{"formula": "C6H4BrNO2", "sg": "P-1, triclinic", "case": "at 1.5 GPa", "measured": "C6H4BrNO2 (P-1) at ambient pressure: volume 11.70 Å³/atom (100 K, diffraction)", "xc": "rVV10", "volume per atom [Å³/atom]": 10.4}
{"formula": "HfTi2S6 (hafnium titanium sulfide)", "sg": "C2/m, monoclinic", "xc": "SevenNet-l3i5 (machine-learned potential)", "volume per atom [Å³/atom]": 20.7}
{"formula": "TaHf4Se8Te2", "sg": "P3m1, trigonal", "xc": "rev-vdW-DF2", "volume per atom [Å³/atom]": 25.2}
{"formula": "Sc2SeTe2", "sg": "R3m, rhombohedral", "case": "(0001) in-plane biaxial strain of -1.2%", "xc": "r2SCAN+rVV10", "volume per atom [Å³/atom]": 27.5}
{"formula": "Fe2Al", "sg": "P-3m1", "xc": "DFT (PBEsol)", "volume per atom [Å³/atom]": 11.8}
{"formula": "intermetallic U2Zr", "sg": "P6/mmm, hexagonal", "xc": "LAK", "volume per atom [Å³/atom]": 21.8}
{"formula": "SnSi7C2", "sg": "Imm2", "xc": "GFN1-xTB (tight binding)", "remark": "doubtful: it relaxed to a cell whose proportions differ from the given one's by over 8%", "volume per atom [Å³/atom]": 16.2}
{"formula": "ZrNa2SeO6", "sg": "R-3, rhombohedral", "case": "(0001) in-plane biaxial strain of -2%", "xc": "hybrid DFT (HSE06)", "volume per atom [Å³/atom]": 10.7}
{"formula": "TiMnIr6", "sg": "P-6m2", "xc": "DFT (r2SCAN)", "volume per atom [Å³/atom]": 14.1}
{"formula": "SrCuSe2 (strontium copper selenide)", "sg": "Cmcm, orthorhombic", "case": "(001) in-plane biaxial strain of +1.2%", "xc": "DFT (PBEsol)", "volume per atom [Å³/atom]": 25.9}
{"formula": "intermetallic IrAl2", "sg": "Fm-3m, cubic", "xc": "CHGNet 0.3.0 (machine-learned potential)", "volume per atom [Å³/atom]": 17.3}
{"formula": "SnPb5S5Te", "sg": "P3m1, trigonal", "xc": "SevenNet-l3i5 (machine-learned potential)", "volume per atom [Å³/atom]": 29.1}